When Bi2O2Te (space group I4/mmm, #139) ((001) in-plane biaxial strain of -1.6%) is calculated with r²SCAN, the density of states within about 0.2 eV of the Fermi level is 0.046 states/eV per atom, the energy relative to the unstrained cell is 6.135 meV/atom and the mean in-plane stress, positive in tension is -3.050 GPa.

We ran r²SCAN on ordered Mg0.2Cd0.8S0.4Se0.6 (space group R3m, #160) and found that its computed smallest direct gap is 1.270 eV.

When CaMg3H4P4 (space group P2) is calculated with r²SCAN (remark: doubtful: it relaxed to a cell whose proportions differ from the given one's by over 8%; without LO-TO splitting), the highest zone-center phonon is 2340 cm-1.

We ran PET-OMAD-S (machine-learned potential) on MoIrZn intermetallic (space group P4mm, #99) and found that its volume is 14 Å³/atom.

We ran PET-OMAD-S (machine-learned potential) on CuAgGa2O4 (copper silver gallium oxide) (space group P2/m, #10) and found that its volume is 11 Å³/atom.

We ran GAM on ordered Ta0.5Nb0.5Mo2 (space group P-3m1, #164) and found that its formation energy is -0.1 eV/atom.

When zinc-blende BeTe (+1% [001] uniaxial strain) is calculated with GFN1-xTB (tight binding), the volume is 22 Å³/atom.

When Ca2Rh3As (calcium rhodium arsenide) (space group R-3m, #166) ((0001) in-plane biaxial strain of +0.5%) is calculated with HSE06, the density of states within about 0.2 eV of the Fermi level is 0.386 states/eV per atom, the energy relative to the unstrained cell is 0.641 meV/atom and the mean in-plane stress, positive in tension is 1.032 GPa.

We ran PET-MAD-S 1.6 (machine-learned potential) on Mo2RhPt intermetallic (space group Pmmm, #47) and found that its volume is 15 Å³/atom.

We ran r²SCAN on MnFeZn2 intermetallic (space group Fm-3m, #225) and found that its volume is 13 Å³/atom.

When PbO2 (P42/mnm) at ambient pressure is measured, the volume is 13.88 Å³/atom (diffraction). We ran LDA on PbO2 (lead oxide) (space group Pnnm, #58) (pressure: 4.5 GPa) and found that its volume is 13 Å³/atom.

When ordered Cs0.5K0.5AgO2 (space group C2, #5) ((001) in-plane biaxial strain of -2%) is calculated with r²SCAN+D3(BJ), the energy relative to the unstrained cell is 2.823 meV/atom and the mean in-plane stress, positive in tension is -1.074 GPa.

We ran HSE06 on Al3PSb2 (space group P3m1) (-0.8% uniaxial strain along [0001]) and found that its computed smallest direct gap is 0.922 eV.

We ran r²SCAN on Fe3Ni3Sb2As (space group P-6, #174) (remark: not the ground state) and found that its volume is 15 Å³/atom.

When SrGaAlTe4 (strontium gallium aluminum telluride) (space group P4/nbm, #125) (constrained to the BaGaAlTe4 lattice) is calculated with r²SCAN, the static dielectric constant is 12.

When BaNbNO2 (space group P4mm, #99) is calculated with vdW-DF3-opt1, the volume is 14 Å³/atom.